First-principles data

| Formula | Space group | System | Theory | Remark | Result | measured |
|---|---|---|---|---|---|---|
| rhombohedral C | R3̄m | neutral single vacancy (site 2 of 2), 36-atom cell, μi = μi(pure element) | PET-OMat-S (machine-learned potential) | doubtful: it includes the strain energy of another functional's geometry | E_form 7.44 eV | - |
| LaBO3 | - | (010) film, about 8 Å thick, with Se for the outermost O | DFT-PBEsol | - | VBM depth below vacuum 5.10 eV | - |
| (110)-oriented orthorhombic La₂Co₃ surface | Cmce | 6.4 Å slab | DFT-PBEsol | - | net spin moment 0.34 μ_B/atom | - |
| (010)-oriented orthorhombic Ir₃Pt surface | Pmmn | 7.7 Å slab | DFT-PBEsol | - | γ_surf 3.04 J m-2 | - |
| (112̄0)-oriented rhombohedral In₄AlAs₂Sb₃ surface | R3m | 9.0 Å slab | DFT-PBE | - | γ_surf 0.37 J m-2 | - |
| tetragonal YSc₂InN₄ | I4̄m2 | N-site S (next to 1 In, 3 Sc and 2 Y), 1 in every 16 substituted | DFT-PBE | - | calculated largest energy gap near the Fermi level 0.662 eV; calculated E_LUMO − E_HOMO 0.000 eV | - |
| trigonal Pb₂SSe | P3m1 | - | PET-MAD-S 1.6 (machine-learned potential) | - | stiffness matrix element C44 30.10 GPa; Poisson's ratio νH in the Hill approximation 0.109; polycrystalline longitudinal sound velocity 2.533 km/s; transverse acoustic velocity vT in polycrystalline form 1.677 km/s; ΘD (elastic) 178.7 K | - |
| (010)-oriented orthorhombic VMo₃ surface | Cmmm | 4.4 Å slab | DFT-PBE | - | density of states N(E) averaged over approximately EF ± 0.2 eV 1.072 states/eV per atom | - |
| RuNi | P4/mmm | (110) surface, 9.2 Å film | PW91 | - | calculated bandgap 0.00 eV | - |
| triclinic SnGeSi₂O₈ | P1 | - | SevenNet-l3i5+D3(BJ) (machine-learned potential) | - | ΔEf -2.13 eV/atom | - |
| stishovite (SiO₂) | P4₂/mnm | (110) surface plane, 14.8 Å slab | HSE06@PBE | - | electron affinity χ 3.26 eV | SiO2 (amorphous): electron affinity 0.9 eV (298 K) |
| rhombohedral Al₂SeS | R3m | two-dimensional (2D) nanosheet, 3-layer stack | DFT (LDA) | doubtful | VBM depth below vacuum 5.89 eV | - |
| cubic SnO₂ | Pa3̄ | - | DFT-PBEsol | - | calculated bandgap 0.84 eV | SnO2 (tetragonal, P42/mnm): band gap 3.6 eV |
| monoclinic AuTlI₄ | P2₁/c | - | rev-vdW-DF2 | - | cell volume per atom 40.3 Å^3/atom | - |
| (112̄0)-oriented hexagonal TiCu surface | P6̄m2 | 8.1 Å slab | BLYP | - | density of states N(E) averaged over approximately EF ± 0.2 eV 1.214 states/eV per atom | - |
| hexagonal TaN | P6̄m2 | - | DFT (LDA) | - | unit-cell edge length a 2.904 Å; c-axis lattice parameter 2.848 Å; density 15.57 g/cm3; ⟨dNN⟩ 2.200 Å; smallest interatomic separation 2.200 Å | a = 2.94, c = 2.89 Å (single crystal, single-crystal XRD); TaN (phase not stated): density 14.1 g/cm³ (X-ray density) |
| monoclinic NiP₂SnSe₆ | C2 | two-dimensional (2D) nanosheet, 2-layer stack | rev-vdW-DF2 | - | work function φ 5.11 eV | - |
| orthorhombic AgAlTe₂ | Fdd2 | - | DFT-r2SCAN | - | unit-cell edge length a 9.013 Å; unit cell dimension b 9.012 Å; c-axis lattice parameter 12.09 Å; density 5.277 g/cm3; ⟨dNN⟩ 2.674 Å; average distance between Al and its 4 nearest neighbours 2.634 Å | - |
| triclinic SnGe₅Si₁₀ | P1 | - | PET-OMAD-S (machine-learned potential) | - | bulk elastic modulus 76 GPa | - |
| MgZn3Si4O12 | C2 | - | DFT-PBE | - | calculated bandgap 3.88 eV | - |
| C49 ZrSi₂ | - | neutral Si-site vacancy (next to 4 Si and 4 Zr), 30-atom supercell, Si-rich conditions | rSCAN | doubtful: it includes the strain energy of another functional's geometry | E_form 1.67 eV | - |
| orthorhombic Cd₂Zn₂Te₃Se | Fmm2 | - | DFT-PBE | - | ΔEf -0.49 eV/atom | - |
| cubic Mg₃Sb₂ | Pn3̄m | - | DFT-r2SCAN | - | calculated bandgap 0.81 eV | Mg3Sb2 (hexagonal, P-3m1): band gap 0.82 eV |
| cubic MnSe₂ | Pa3̄ | - | DFT-PBEsol | - | unit-cell edge length a 5.798 Å | - |
| monoclinic Sn₂SSe | P2₁/m | two-dimensional (2D) nanosheet, 2-layer stack | rev-vdW-DF2 | - | ⟨dNN⟩ 2.690 Å; vertical distance between the top and bottom atoms 19.90 Å; average layer-to-layer distance 11.43 Å | - |
| KLaHf2O6 | I-42m | (100) surface, 5.7 Å film | DFT-PBEsol | - | electron affinity χ 1.56 eV | - |
| (112̄0)-oriented rhombohedral InAlPSb surface | R3m | 10.5 Å slab | DFT-r2SCAN | - | electron affinity χ 4.34 eV | - |
| orthorhombic TiPdAlAs | Pmn2₁ | - | DFT-PBEsol | doubtful: it includes the strain energy of another functional's geometry | ΔEf -0.53 eV/atom | - |
| rhombohedral Hg₂STe | R3m | - | DFT-PBE | - | cell volume per atom 32.1 Å^3/atom | - |
| trigonal Zn₂SeTe | P3m1 | - | DFT-PBEsol | - | unit-cell edge length a 4.128 Å; c-axis lattice parameter 6.780 Å | - |
| Al | Fm-3m | neutral H interstitial, 27-atom cell, from the pure elements | DFT-PBE | doubtful | E_form 0.83 eV | - |
| trigonal BiTeI | P3m1 | two-dimensional (2D) nanosheet, 3-layer stack | r2SCAN+D3(BJ) | - | cleaving energy 0.27 J m-2 | - |